{"compound": "AlB2P3", "space_group": "P3m1, #156", "system": "at 8 gigapascals", "method": "r²SCAN+D3(BJ)-ATM", "remark": "doubtful: the gap is so narrow that the bands may be crossed or inverted", "computed band-gap energy [eV]": 0.1}
{"compound": "rhombohedral LaNiO3", "method": "MS0", "computed band-gap energy [eV]": 0.0, "lab value": "band gap = 0 eV (a metal, no gap)"}
{"compound": "PtPN", "space_group": "P213, #198", "method": "HISS", "computed band-gap energy [eV]": 2.7}
{"compound": "HfSn3Zr4N2", "space_group": "Fmmm, #69", "system": "using the HfTi3Zr4N2 cell parameters", "method": "r2SCAN", "computed band-gap energy [eV]": 0.0}
{"compound": "ordered Ga0.75In0.25As0.25Sb0.5P0.25", "space_group": "Pm, #6", "method": "PBEsol", "computed band-gap energy [eV]": 0.0}
{"compound": "PdPtAg2", "space_group": "F222, #22", "method": "PBEsol", "computed band-gap energy [eV]": 0.0}
{"compound": "Ba4GeS5", "space_group": "I4, #79", "method": "HSE06", "computed band-gap energy [eV]": 2.9}
{"compound": "MoPt4", "space_group": "I4/m", "system": "+1% biaxial strain in the (001) plane, other dimensions held", "method": "HSE06", "computed band-gap energy [eV]": 0.0}
{"compound": "Ga2AlBN4", "space_group": "P-42m, #111", "method": "DSH", "computed band-gap energy [eV]": 4.7}
{"compound": "BaFCl", "space_group": "P4/nmm, #129", "method": "PBEsol+U", "computed band-gap energy [eV]": 5.2}
{"compound": "SrMg4", "space_group": "Fmmm, #69", "method": "HSE12s", "computed band-gap energy [eV]": 0.0}
{"compound": "ordered In0.5Ga0.5As0.25P0.75", "space_group": "R3m, #160", "system": "at 2 gigapascals", "method": "HSE06", "computed band-gap energy [eV]": 0.8}
{"compound": "ordered CsK0.5Rb0.5Te", "space_group": "P-4m2, #115", "method": "evGW@r²SCAN", "computed band-gap energy [eV]": 3.7}
{"compound": "FeCo2In3Ga", "space_group": "C2/m, #12", "method": "PBEsol", "remark": "doubtful", "computed band-gap energy [eV]": 0.0}
{"compound": "Mn2CoAl", "space_group": "P4mm", "method": "PBEsol+DMFT", "computed band-gap energy [eV]": 0.0}
{"compound": "W2ZnO4", "space_group": "Fd-3m", "system": "-1.5% biaxial strain in the (111) plane", "method": "HISS", "computed band-gap energy [eV]": 0.0}
{"compound": "LaYRu2Co2B4", "space_group": "C222, #21", "system": "+0.75% [100] uniaxial strain", "method": "LDA", "computed band-gap energy [eV]": 0.0}
{"compound": "LuAgSe2", "space_group": "P2/m, #10", "method": "RS-DDH", "computed band-gap energy [eV]": 2.3}
{"compound": "ZrRhPdPt", "space_group": "Pmmm, #47", "method": "BEEF-vdW", "computed band-gap energy [eV]": 0.0}
{"compound": "BaSbBi", "space_group": "Cmmm, #65", "system": "at 4.5 gigapascals", "method": "LDA", "computed band-gap energy [eV]": 0.0}
{"compound": "TaNb3C2P2", "space_group": "P3m1", "method": "r2SCAN", "computed band-gap energy [eV]": 0.0}
{"compound": "Ga4PN3", "space_group": "P63mc, #186", "method": "PBEsol", "computed band-gap energy [eV]": 0.8}
{"compound": "Ba3Mg2Cu2As4", "space_group": "P-3m1, #164", "method": "HSE06", "computed band-gap energy [eV]": 0.9}
{"compound": "BaMg2O3", "space_group": "Immm, #71", "system": "(100)-plane biaxial strain: +1.6%, cell clamped out of plane", "method": "HSE06", "computed band-gap energy [eV]": 4.7}
{"compound": "MoPd3", "space_group": "P63/mmc", "method": "HSEsol+SOC", "computed band-gap energy [eV]": 0.0}
{"compound": "ordered Cs0.5K0.5MgSb0.25As0.75", "space_group": "I4mm, #107", "system": "(001)-plane biaxial strain: +1.5%, cell clamped out of plane", "method": "DD-r²SCANH", "computed band-gap energy [eV]": 2.0}
{"compound": "Hf2CoP", "space_group": "Amm2", "method": "HSE06", "computed band-gap energy [eV]": 0.0}
{"compound": "ordered Ge0.8Sn0.2S0.2Se0.8", "space_group": "R3m, #160", "system": "uniaxial strain ∥ [1-100]: +2.25%, transverse dimensions constant", "method": "HSE06", "computed band-gap energy [eV]": 0.6}
{"compound": "yttrium diboride (YB2)", "space_group": "C2/m, #12", "system": "using the YC2 cell parameters", "method": "N12", "computed band-gap energy [eV]": 0.0, "lab value": "unstrained YB2 (P6/mmm): band gap = 0 eV (metallic, no gap)"}
{"compound": "BaIr2Sb2", "space_group": "I4/mmm, #139", "method": "HSE06", "computed band-gap energy [eV]": 0.0}
{"compound": "In2Al5As4Bi3", "space_group": "R3m, #160", "method": "PBEsol+D3(BJ)", "computed band-gap energy [eV]": 0.0}
{"compound": "ordered MgBiS2I0.5Br0.5", "space_group": "Cm, #8", "method": "WC", "computed band-gap energy [eV]": 2.0}